According to PBEsol, rhombohedral BiTaLi2O6 in R3, No. 146 has an electron effective mass m* of 0.76 mₑ.
At the r2SCAN level, MgAl2ZrO6 in P-3m1 (remark: doubtful) shows a directionally averaged hole effective mass (harmonic mean) of 2.121 mₑ.
At the HSE06 level, orthorhombic B4PAsSb2 in Amm2, No. 38 shows a calculated direct gap E_g,dir of 1.336 eV.
According to r2SCAN, orthorhombic PbBaNCl in Pmm2, No. 25 (under 3 GPa pressure) has a longest Pb–X distance (X = first-shell neighbor) of 2.302 angstrom and a dilatation ΔV/V of -7.015 %.
According to r²SCAN+rVV10, hexagonal AlV3N2 in P63/mmc, No. 194 has a calculated bandgap of 0.00 eV.
According to rVV10, triclinic AgSb2Br12 in P-1, No. 2 ((001)-plane biaxial strain: +1.2%) has an atomic volume of 31.0 Å³/atom.
At the optB88-vdW level, hexagonal beryllium nitride ((0001)-plane biaxial strain: +3%) shows an atomic volume of 7.2 Å³/atom. As measured, unstrained Be3N2 (Ia-3) has a volume of 6.75 Å³/atom (diffraction).
According to PET-MAD-S 1.6 (machine-learned potential), monoclinic ZnMgPb2Te4 in Pm, No. 6 has a minimum optical phonon frequency ω_min at the Γ point (imaginary modes negative) of 21.02 cm-1.
At the PBEsol+DMFT level, Ti2SiCrC4 in P3m1 shows a maximum long-time d-shell magnetic moment in the paramagnetic phase of 1.890 μ_B and a largest instantaneous d-electron local moment of 2.495 μ_B.
At the PBEsol level, K2AgAuS2 in Ama2 shows an isotropic shear modulus μ (Hill approximation) of 18.55 GPa, a Young's modulus (Voigt–Reuss–Hill average) of 47.90 GPa, a maximum zone-centre phonon frequency ω_max of the modelled cell of 307.8 cm-1, a total energy with respect to the P-6m2 configuration with 0% unlike-atom pairs of 5.069 meV/atom, a ν_H of 0.291 and a v_L (polycrystal) of 3.513 km s⁻¹.
According to HSE06, monoclinic Cu2SiS3 (under 5 GPa pressure) has a calculated direct gap E_g,dir of 2.796 eV and a directionally averaged hole effective mass (harmonic mean) of 0.715 mₑ. Measurements on Cu2SiS3 (Cc) at ambient pressure find a band gap of 2.56 eV (powder).
According to PET-OMat-S (machine-learned potential), orthorhombic GeSiC3 in Imm2, No. 44 (under 7.5 GPa pressure) has an atomic volume of 9.8 Å³/atom.
According to PBEsol+SOC, orthorhombic Ni2Ti in Immm, No. 71 has a calculated bandgap of 0.00 eV.
According to MACE-MPA-0 (machine-learned potential), tetragonal Pt5CrP in P4/mmm, No. 123 has a formation energy of -0.31 eV atom⁻¹.
At the PBEsol level, an atomically thin sheet of BiSbSe3 shows an electron affinity (EA) of 5.01 eV.
At the r2SCAN level, hexagonal AlVO3 in P63/mmc, No. 194 shows a maximum site-projected spin moment of 1.869 μ_B and a median optical transition energy of 6.941 eV.
According to HISS+SOC, orthorhombic Ga4InAlAu2La2 in Pmm2, No. 25 has an atomic volume of 21.1 Å³/atom.
According to rVV10, triclinic C10H18Br2N4Se2Sn in P-1, No. 2 has an electron effective mass m* of 2.65 mₑ.
According to AM05, Ca2CuF8 in C2/m (+1% biaxial strain in the (010) plane) has a magnetic moment of 0.00 μB/atom.
At the rVV10 level, triclinic C2Cl16Si6 in P-1, No. 2 (under 1.5 GPa pressure) shows an atomic volume of 22.3 Å³/atom.
At the LDA level, orthorhombic Ti2LaKO6 in Amm2, No. 38 (remark: doubtful: it includes the strain energy of another functional's geometry) shows a formation energy of -3.42 eV atom⁻¹.
At the HSE06 level, M-gadolinium niobate ((001)-plane biaxial strain: +2%) (remark: doubtful: the k-points may have missed a band edge, or a crossing of bands) shows a calculated bandgap of 5.27 eV. As measured, GdNbO4 (C2/c) has an optical gap of 4.93 eV (from a fit that allows for excitons, at an unstated temperature, by diffuse reflectance, on a powder).
According to LAK, rhombohedral Ge3Si6C in R3m, No. 160 (remark: doubtful: it includes the strain energy of another functional's geometry) has a formation energy of 0.27 eV atom⁻¹.
According to MVS, Ag2ReCl6 in Fm-3m (remark: doubtful) has an electron effective mass m* of 1.15 mₑ.
At the HSE06+D3(BJ) level, monoclinic SbO2IF8 in P21/c, No. 14 (under 4 GPa pressure) shows an atomic volume of 12.1 Å³/atom. Experimentally, SbO2IF8 (P21/c) at ambient pressure has a volume of 14.60 Å³/atom (diffraction).
According to HSE06, cubic VTlBr6 in F-43m, No. 216 has an atomic volume of 35.0 Å³/atom.
At the PBEsol level, monoclinic ZnLaSi2 in P21/m, No. 11 shows a density of states N(E) averaged over approximately E_F ± 0.2 eV of 0.359 states/eV per atom.
At the r2SCAN level, hexagonal Tl3Pd2Y in P6/mmm, No. 191 shows a calculated density of 11.13 g/cm³, an average distance from each atom to its closest neighbor of 2.922 angstrom, a cell parameter a of 5.926 angstrom, a lattice parameter c of 4.490 angstrom and a Tl-site bond length averaged over the 8 nearest neighbours of 2.893 angstrom.
At the PBEsol level, tetragonal NbZnAgO4 in I-4, No. 82 shows an atomic volume of 16.1 Å³/atom.
At the HSE06 level, tetragonal SnRhTa4 in I422, No. 97 shows an atomic volume of 18.1 Å³/atom.
According to r2SCAN, SrN6 in P21/m (+1.5% uniaxial strain along [100]) has an optical absorption threshold at 10 per micron of 4.749 eV, a reflectivity R(λ = 589 nm) of 11.63 %, a refractive index at 589 nm of 2.035, an extinction coefficient at 589 nm of 0.000, a refractive index at 193 nm of 1.050 and an extinction coefficient at 193 nm of 2.551.
According to PET-OMat-S (machine-learned potential), tetragonal Al2CuCoRu2Ti2 in P-4m2, No. 115 has a formation energy of -0.61 eV atom⁻¹.